According to GGA-PBE, trigonal Sn₄GeSiO₈ (P3m1) has a hole effective mass m_h* harmonically averaged over directions of 0.966 m0.

At the GGA-PBEsol level, monoclinic Ge₄WSnO₈ (P2/m) shows a DOS near E_F (about ±0.4 eV) of 0.196 states/eV per atom.

According to GGA-PBE, cubic PbTiO3 (Pm-3m) (at 7.5 GPa) has a minimum optical phonon frequency ω_min at the Γ point (imaginary modes negative) of -130.8 1/cm.

In experiments on Ag (Fm-3m), the bulk modulus is 100.7 GPa (298 K, isothermal). At the LDA level, Ag (Fm-3m) shows a bulk elastic modulus of 135 GPa.

According to r²SCAN, tetragonal titanium trialuminide (TiAl₃) (I4/mmm) (same cell size and shape as HfAl₃) has a DOS near E_F (about ±0.2 eV) of 0.336 states/eV per atom.

At the PET-OMat-S (machine-learned potential) level, Sn2GeSi (Cm) shows a Voigt–Reuss–Hill shear modulus of 32.63 GPa and a Hill-averaged Young's modulus of 80.01 GPa.

According to PBE+SOC, AgHgI2 (P3m1) has a DOS near E_F (about ±0.2 eV) of 0.925 states/eV per atom and a Fermi velocity averaged over the Fermi surface of 1.616 10⁵ m/s.

In the lab, SiO2 (P42/mnm) shows an optical gap of 8.75 eV (single crystal, 290 K, optical absorption threshold). According to HSE06@PBE, high tridymite (silica) has a theoretical direct band gap of 7.134 eV.

At the GGA-PBEsol level, Ba2SiVS6 (P-3m1) shows an enthalpy of formation of -1.3 eV per atom.

According to GLLB-SC, Fe2GeS2Se (Pc) (-0.8% uniaxial strain along [001]) has a theoretical direct band gap of 0.579 eV.

According to PET-OMAD-S (machine-learned potential), tetragonal Mg₃Ag₂P₂S (P4/mmm) (remark: without LO-TO splitting) has a highest phonon wavenumber at q = 0 (without LO–TO splitting) of 366 1/cm.

According to MS2, WTiC2 (P3m1) (remark: doubtful: it includes the strain energy of another functional's geometry) has an enthalpy of formation of 0.2 eV per atom.

According to SevenNet-0 (machine-learned potential), Ge4S2SeTe (Pmmm) has a volume per atom of 23 A^3/atom.

At the GGA-PBEsol level, orthorhombic Ta₃TiC₄ (Cmmm) shows a DOS near E_F (about ±0.2 eV) of 0.313 states/eV per atom.

At the SevenNet-l3i5 (machine-learned potential) level, perovskite Ti₃AlN (under uniaxial strain of +3% in the [110] direction, other dimensions fixed) (remark: without LO-TO splitting) shows a highest phonon wavenumber at q = 0 (without LO–TO splitting) of 467 1/cm.

In the lab, GaP (F-43m) shows a volume of 20.24 Å³/atom (diffraction). According to PET-OMat-S+D3(BJ) (machine-learned potential), wurtzite GaP (P63mc) has a volume per atom of 20 A^3/atom.